CsCl-type YRh; LDA; cell volume per atom: 19 A^3/atom; vs experiment: volume = 19.77 Å³/atom (diffraction)
Cd2Sb2O7 [Fd-3m]; PBE; a-axis length: 10.45 Å; mass per unit volume: 6.764 g/cm³; mean NN distance: 2.072 Å; shortest O–X distance (X in the first shell): 2.001 Å; d_max from O to its first coordination shell: 2.262 Å; vs experiment: a = 10.18 Å (cubic, romeite type)
Cu2InAlSe4 [P-3m1]; PBE; theoretical minimum direct band gap: 0.656 eV
Li2Ti2CrO7 [P21/m]; PBE+U; max. atomic spin moment ms: 2.050 Bohr magnetons
HfGe2TiO8 [C2/m]; r2SCAN0; theoretical minimum direct band gap: 4.300 eV
α-rhombohedral boron; LDA (remark: without LO-TO splitting); top zone-centre optical mode: 1198 cm-1
ordered TiGe0.5Si1.5 [C2], -1.5% biaxial strain in the (001) plane; PBEsol; a-axis length: 4.748 Å; lattice parameter b: 8.154 Å; c-axis length: 4.918 Å; mass per unit volume: 5.030 g/cm³; mean NN distance: 2.545 Å; shortest Ti–X distance (X in the first shell): 2.551 Å
ordered Ti0.5Zr0.5Ge [Cmmm], at 5 GPa; PBEsol; density of states within about 0.2 eV of the Fermi energy: 0.494 states/eV per atom; average Fermi velocity: 3.523 10⁵ m/s
Co2SSe [P-4m2]; r2SCAN; density of states within about 0.4 eV of the Fermi energy: 0.980 states/eV per atom
hexagonal close-packed cadmium, -2% biaxial strain in the (0001) plane; PBE; density of states within about 0.2 eV of the Fermi energy: 0.244 states/eV per atom; average Fermi velocity: 12.93 10⁵ m/s; mean biaxial stress (tension positive): -2.967 GPa
CuIn3As2Se2 [P-4m2]; PBEsol; a-axis length: 4.225 Å; c-axis length: 11.70 Å; mass per unit volume: 5.694 g/cm³; mean NN distance: 2.542 Å; shortest Se–X distance (X in the first shell): 2.417 Å; d_max from Se to its first coordination shell: 2.638 Å
RuNiAl2 [P4/mmm], -1.5% uniaxial strain along [100]; PBEsol; density of states within about 0.2 eV of the Fermi energy: 0.350 states/eV per atom; average Fermi velocity: 5.309 10⁵ m/s; E(ε) − E(0): 1.859 meV atom⁻¹; uniaxial stress (+ tensile, − compressive): -3.413 GPa